Simulation summary

A two-dimensional structure of PtS2 was studied in HSE06@PBE, where its calculated VBM–CBM gap equals 2.5 eV. CdHgI4 in P-4m2, no. 115 (-0.75% equibiaxial strain in (001)) was studied in HSE06@PBE, where its calculated VBM–CBM gap equals 2.4 eV. KScTi2O6 in P4/mmm (on the lattice of KScNb2O6) was studied in HSE06, where its calculated VBM–CBM gap equals 2.7 eV. In experiments on Mg0.25Zn0.75O (alloy, wurtzite, P63mc), the band gap is 3.8 eV (film, 300 K, optical absorption). MgZn3O4 in P-43m, no. 215 (+3% [001] uniaxial strain) was studied in HSE06, where its calculated VBM–CBM gap equals 2.9 eV. Within r2SCANh+D4, PaCl4 in I4_1/amd, no. 141 (lattice parameters set to PaBr4 values) is found to have a calculated VBM–CBM gap of 2.1 eV. SnSrHfTiO6 in Pmm2, no. 25 was studied in HSE06, where its calculated VBM–CBM gap equals 2.7 eV. IrAsS in Pmn2_1, no. 31 was studied in HSE06@PBE, where its calculated VBM–CBM gap equals 1.7 eV. Experiment gives GaAs (zincblende, F-43m) a band gap of 1.43 eV. WZ GaAs was studied in GW (G₀W₀@PBE), where its calculated VBM–CBM gap equals 0.6 eV. GaAlN2 in P3m1, no. 156 (7.5 GPa) was studied in PBE, where its calculated VBM–CBM gap equals 3.1 eV. RbO in P-62m (on the lattice of KO) was studied in PBEsol, where its calculated VBM–CBM gap equals 2.2 eV. Within HSE06@PBE, GeSi5C6 in P3m1, no. 156 is found to have a calculated VBM–CBM gap of 2.6 eV. Rb2N2O3Se2S in Pm, no. 6 was studied in HSE06@PBE, where its calculated VBM–CBM gap equals 2.0 eV. Within r2SCAN, a sheet of BiSbSe3 (-1.2% biaxial strain in its plane) is found to have a calculated VBM–CBM gap of 1.0 eV. Within HSEsol, CuO in P6_3mc, no. 186 is found to have a calculated VBM–CBM gap of 0.0 eV. LiSnNO in Pca2_1, no. 29 was studied in HSE06@PBE, where its calculated VBM–CBM gap equals 2.8 eV. When Si0.5Ge0.5 (alloy, amorphous) is measured, the optical gap is 1.43 eV (film, hydrogenated a-Si,Ge:H, about 50 at.% Ge, magnetron sputtered, Tauc plot). SiGe in I-4m2, no. 119 was studied in GW (G₀W₀@PBE), where its calculated VBM–CBM gap equals 0.9 eV.